Calculated properties

half-Heusler yttrium platinum antimonide by GW (G0W0@r2SCAN) => calculated E_g (direct) 0.55 eV, calculated band gap in the presence of spin-orbit coupling 0.35 eV, calculated minimum vertical band gap in the presence of SOC 0.35 eV [measured: band gap 0.16 eV (high-temperature resistivity)]
La2MgZrO6 (No. 14) by GW (G0W0@r2SCAN) => calculated E_g (direct) 6.55 eV, calculated band gap in the presence of spin-orbit coupling 6.55 eV, calculated minimum vertical band gap in the presence of SOC 6.55 eV
BaCuSF (barium copper sulfur fluoride) (No. 129), single point on the r2SCAN geometry by G0W0@PBE => calculated E_g (direct) 3.05 eV [measured: band gap 3.2 eV (optical measurement)]
Cs5OBr2 (No. 5) by r2SCAN+rVV10 => calculated E_g (direct) 0.37 eV
Al2VO5 (No. 63) by GW (G0W0@r2SCAN) => calculated E_g (direct) 1.11 eV, calculated band gap in the presence of spin-orbit coupling 1.11 eV, quasiparticle residue at the top of the valence band 0.60, renormalisation factor Z at the conduction-band minimum 0.61
half-Heusler TmNiBi by GW (G0W0@HSE06) (remark: 4f levels left out) => calculated E_g (direct) 0.89 eV, calculated band gap in the presence of spin-orbit coupling 0.43 eV, calculated minimum vertical band gap in the presence of SOC 0.87 eV
Sm2Ti2O5S2 (I4/mmm), on the r2SCAN structure by G0W0@HSE06 (remark: 4f levels left out) => calculated E_g (direct) 2.50 eV [measured: band gap 2.13 eV]
Cs2US2Cl2 (No. 139) by hybrid DFT (HSE06) => calculated E_g (direct) 2.57 eV
MnP2S8 (P-1) by hybrid DFT (HSE06) => calculated E_g (direct) 1.15 eV
ZrCl3 (P63/mcm) by r2SCAN+D3 => calculated E_g (direct) 0.31 eV
BiRhS (No. 198) by GW (G0W0@r2SCAN) => calculated E_g (direct) 1.11 eV, calculated band gap in the presence of spin-orbit coupling 0.62 eV, calculated minimum vertical band gap in the presence of SOC 0.96 eV
CsYFeS3 (No. 11) by hybrid DFT (HSE06) => calculated E_g (direct) 2.35 eV
ferberite (iron(II) tungstate), using the r2SCAN+U-optimized structure by B3LYP => calculated E_g (direct) 2.53 eV
ThOs4As12 (Im-3) by GW (G0W0@r2SCAN) => calculated E_g (direct) 1.04 eV, calculated minimum vertical band gap in the presence of SOC 0.85 eV
Y3CuO6 (No. 2) by GW (G0W0@r2SCAN) => calculated E_g (direct) 2.58 eV, quasiparticle residue at the top of the valence band 0.74, renormalisation factor Z at the conduction-band minimum 0.71, calculated band gap in the presence of spin-orbit coupling 2.47 eV, calculated minimum vertical band gap in the presence of SOC 2.57 eV